Task: estimate the r2SCAN result for Ir1 Mo1 (Cmmm, No. 65).
Answer: V/N 14.9 A^3/atom
Experiment gives Ir1 Mo1 (Pmma) a volume of 14.64 Å³/atom (diffraction).

Task: estimate the PET-MAD-S 1.6 (machine-learned potential) result for Hf1 Ni2 Si2 (I4/mmm, No. 139) (at 20 GPa).
Answer: V/N 12.1 A^3/atom

Q: What does r²SCAN+SOC give for B4 Co2 La1 Ru2 Y1 (C222, No. 21) (-0.75% uniaxial strain along [100])?
A: The V/N is 13.9 A^3/atom.

Task: estimate the r2SCAN result for scheelite-type SrMoO4 (I41/a, No. 88).
Answer: V/N 14.6 A^3/atom
When it is measured, the volume is 14.71 Å³/atom (diffraction).

Q: What does HSE06+D3(BJ) give for 1T-PtSe2 (P-3m1, No. 164) (remark: doubtful: it relaxed to a cell whose proportions differ from the given one's by over 8%)?
A: The V/N is 19.1 A^3/atom.
Experiment gives it a volume of 20.18 Å³/atom (diffraction).

Task: estimate the r2SCAN result for Br5 Cs4 Tl1 (I4, No. 79).
Answer: V/N 46.6 A^3/atom

Q: What does PET-OMAD-S (machine-learned potential) give for Ag2 Zr1 (I4/mmm, No. 139)?
A: The V/N is 18.3 A^3/atom.

Q: What does PET-OMAD-S (machine-learned potential) give for chalcopyrite CdSnP2 (I-42d, No. 122)?
A: The V/N is 25.0 A^3/atom.

Task: estimate the r2SCAN result for Bi2 Cs2 O5 (P1, No. 1) (-2.25% uniaxial strain along [100]).
Answer: V/N 22.8 A^3/atom

Q: What does AM05 give for SrAg5Ga (I-4m2)?
A: The V/N is 19.3 A^3/atom.

Q: What does LDA give for SrHOI (P63mc) (-3% biaxial strain in the (0001) plane)?
A: The V/N is 20.1 A^3/atom.

Task: estimate the HISS result for Au1 Ca1 P1 (P63/mmc, No. 194).
Answer: V/N 20.8 A^3/atom
In the lab, it shows a volume of 20.47 Å³/atom (diffraction).

Task: estimate the PET-OMat-S (machine-learned potential) result for Ir2 La2 Ni1 (Immm, No. 71) (+1.5% biaxial strain in the (001) plane).
Answer: V/N 21.5 A^3/atom

Task: estimate the PBEsol result for Ge5 S2 Se3 (R-3m, No. 166).
Answer: V/N 20.5 A^3/atom

Task: estimate the r²SCAN+rVV10 result for Ta2CSeS (Cm).
Answer: V/N 16.6 A^3/atom

Task: estimate the r²SCAN+D3(BJ) result for MgCdZn3O5 (R3m).
Answer: V/N 12.5 A^3/atom